Calculated properties

When Sb2O3 (Fd-3m) is measured, the volume is 17.34 Å³/atom (diffraction). According to HSE06+D3, antimony trioxide (Cmc2₁, orthorhombic) has a cell volume per atom of 17 Å^3/atom. According to DFT-r2SCAN, Rb₃F₅ (P4/mmm, tetragonal) has a cell volume per atom of 21 Å^3/atom. At the DFT-r2SCAN level, Nb₂TiZr (Fm3̄m, cubic) shows a cell volume per atom of 19 Å^3/atom. At the DFT-HSE06 level, CdMgS₂ (R3̄m, rhombohedral) shows a cell volume per atom of 19 Å^3/atom.